Simulation summary

compound, space group, system, experiment, theory, remark, result
HfZr2N3, "P2/m, #10", -, -, GGA-PBEsol, -, average DOS within approximately ±0.4 eV of the Fermi level 0.321 states/eV per atom
AlB5Sb6, "P-62m, #189", -, -, optB86b-vdW, -, calculated band gap E_g 0.0 eV
Zn2GaSc3O8, "R-3m, #166", -, -, GGA-PBEsol, without LO-TO splitting, highest optical phonon frequency at Γ 638 1/cm
Y2GeO5, "C2/c, #15", +2.4% biaxial strain in the (100) plane, -, mBJ, -, calculated band gap E_g 6.5 eV
GaAl2P3, "I-4m2, #119", -, -, GFN1-xTB (tight binding), -, cell volume per atom 22 Å^3/atom
Pb3C2Ge, "P3m1, #156", -, -, MACE-MPA-0 (machine-learned potential), -, cell volume per atom 23 Å^3/atom
HfSnSi2O8, "I-4m2, #119", -, -, MS2, -, heat of formation -2.8 eV per atom
EuAgAs, "P6_3/mmc, #194", -, "saturation moment per atom 2.25 μB (single crystal, in a saturating field, along c, 2 K, dc magnetization at 9 T)", GGA-PBE, -, net magnetic moment μ 2.3 Bohr magnetons per atom
ZrNb3C2N2, "P3m1, #156", -, -, SevenNet-l3i5 (machine-learned potential), -, cell volume per atom 12 Å^3/atom
SiSn, Pmma, -1.6% biaxial strain in the (001) plane, -, GFN1-xTB (tight binding), -, E(ε) − E(0) 3.502 meV per atom; ⟨σ_∥⟩ (tension positive) -1.151 GPa
TiReGe, "P-62m, #189", +1% uniaxial strain along [11-20], -, GGA-PBE, -, cell volume per atom 15 Å^3/atom
NiAgAl3, "P3m1, #156", -, -, GGA-PBEsol, -, heat of formation -0.3 eV per atom
Mn6InSn, "P-6m2, #187", -, -, PET-OMat-S (machine-learned potential), not the ground state; without LO-TO splitting, highest optical phonon frequency at Γ 258 1/cm
MgZrRuIn, P4mm, +1.5% uniaxial strain along [110], -, GGA-PBE, -, calculated band gap E_g 0.0 eV
body-centered cubic Mo, -, -, bulk modulus 261.2 GPa, GGA-PBE, -, bulk elastic modulus 266 GPa
Pt3PdGe2Si2, "Pm, #6", -, -, PET-OMAD-S (machine-learned potential), -, modulus of rigidity (Hill average) 59.35 GPa; VRH-averaged elastic modulus E 159.1 GPa; Voigt-Reuss-Hill Poisson ratio ν_VRH 0.341; longitudinal acoustic velocity (polycrystalline average) 4.522 km/s; v_t (polycrystal) 2.224 km/s; θ_D from elastic constants 298.5 K
CuGaAsCl, "I2_12_12_1, #24", -, -, AM05, -, calculated band gap E_g 0.2 eV
monoclinic CuMnO2, -, -, -, GGA-PBE, not the ground state, net magnetic moment μ 1.0 Bohr magnetons per atom
Mn2CoNi, "Pmmm, #47", +1% biaxial strain in the (001) plane, -, GGA-PBEsol, -, out-of-plane strain ε_⊥ for the (001) orientation -0.513 %
HfTiFe2H2, "Amm2, #38", -, -, GGA-PBE, -, heat of formation -0.2 eV per atom
MnFePt, "I4mm, #107", -, -, r²SCAN, -, average DOS within approximately ±0.4 eV of the Fermi level 0.608 states/eV per atom; maximum local spin moment 3.671 Bohr magnetons
Mg2ZnO3, Pmmm, at 1.5 GPa, -, GGA-PBEsol, -, lowest optical phonon frequency at Γ (imaginary shown as negative) 124.7 1/cm; mean electronic dielectric constant ε_∞ 3.818; direction-averaged n(0) 1.954
BiVSe4, "P3m1, #156", -, -, revPBE, -, net magnetic moment μ 0.2 Bohr magnetons per atom
ilmenite CdTiO3, -, -1% biaxial strain in the (0001) plane, "CdTiO3 (R-3): band gap 4.03 eV (film, 174.85 nm, UV-Vis transmission)", HSE, -, "calculated direct gap E_g,dir 4.771 eV"